Computed values

AgBaSr3 (Amm2, #38) by r²SCAN -> theoretical E_gap 0.0 eV
Be2CrF7 (R-3m, #166) by r2SCAN+U -> ΔE_f -3.3 eV/atom
MnO2Zn (Pna21, #33) by a study of an altermagnet's splitting in HSE06 (with r2SCAN's k-mesh correction) -> HSE06-calculated average altermagnetic (AM) splitting of opposite-spin bands 0.013 eV
BiF6KRb2 (Fm-3m, #225) by r²SCAN -> ΔE_f -2.8 eV/atom
CdCl6Ti2 (C2, #5) by r2SCAN+U+rVV10 -> D_calc 3.26 g/cm³, ΔE vs. competing phases 58 meV per atom
NbVO4 (I41md) by HSE06+D3 -> maximum on-site magnetic moment 1.51 μ_B, magnetization 0.36 T
BeIMn (P-3m1, #164) by r2SCAN+rVV10 -> net spin moment 0.0 μB/atom
CuCrZrSe4 (P4122) by r2SCAN+rVV10 -> D_calc 5.75 g/cm³, ΔE vs. competing phases 4 meV per atom, cohesive energy of the solid 4.55 eV/atom
CdGeLi2Se4 (P-42m, #111) by HSEsol -> net spin moment 0.0 μB/atom
Al2BLaRu2 (P4/mmm, #123) by PBE -> net spin moment 0.0 μB/atom
VSe (vanadium monoselenide) (P63/mmc, #194), double counting: following, kelvin: 600 by PBEsol+DMFT at 600 K, paramagnetic -> paramagnetic DMFT band gap 0.8 eV, largest long-lived local moment along one axis in paramagnetic DMFT 2.9 μ_B, largest single-axis instantaneous local moment from dynamical mean-field theory 3.05 μ_B
LaNiSn (Pnma, #62) by r²SCAN -> rigidity modulus 32 GPa, elastic modulus 84 GPa
WC-type zirconium monotelluride by r²SCAN -> D_calc 7.49 g/cm³, cohesive energy of the solid 5.02 eV/atom, DOS at the Fermi level 0.124 per eV per atom
Mg2V3O6 (C2/m) by r2SCAN+rVV10 -> average volume per atom 10 Å^3/atom
GeIKO6 (P312, #149) by r²SCAN -> D_calc 4.20 g/cm³, ΔE vs. competing phases 6 meV per atom, cohesive energy of the solid 3.71 eV/atom
CoO3Rb2 (C2/m, #12) by r²SCAN -> maximum on-site magnetic moment 2.75 μ_B, magnetization 0.00 T, E(lowest non-FM order) − E(FM) -375.2 meV per magnetic atom
FeNb2O6 (iron(II) niobate) (P42/mnm, #136) by PBE -> maximum on-site magnetic moment 3.37 μ_B, magnetization 0.00 T, E(lowest non-FM order) − E(FM) -3 meV per magnetic atom; vs observed: FeNb2O6 (Pbcn): ordered moment 3.87 μB (for Fe, 4.2 K)
La4O5Se2 (C2/m) by r2SCAN+rVV10 -> theoretical direct gap E_g^dir 0.89 eV
Fe2P2O7 (iron(II) pyrophosphate) (P21/c, #14) by r2SCAN+U -> net spin moment 0.0 μB/atom
HfO6Pb2Zr (Cm, #8) by HSE06 -> average volume per atom 14 Å^3/atom
CdSc2Te5Tl2 (P3m1, #156) by HSE06 -> average volume per atom 33 Å^3/atom
half-Heusler HfPdSn by PBEsol -> theoretical direct gap E_g^dir 1.28 eV
MgAl2S4 (I-4) by G0W0 from r2SCAN -> smallest direct energy gap from single-shot GW with r²SCAN orbitals and eigenvalues 5.40 eV, lowest direct bandgap relative to the fundamental bandgap (one-shot GW from r2SCAN) 0.05 eV; vs observed: MgAl2S4 (Pnma): band gap 4.14 eV (single crystal, 300 K, optical energy gap)
AsCoMn (P-62m, #189) by PBE -> average volume per atom 13 Å^3/atom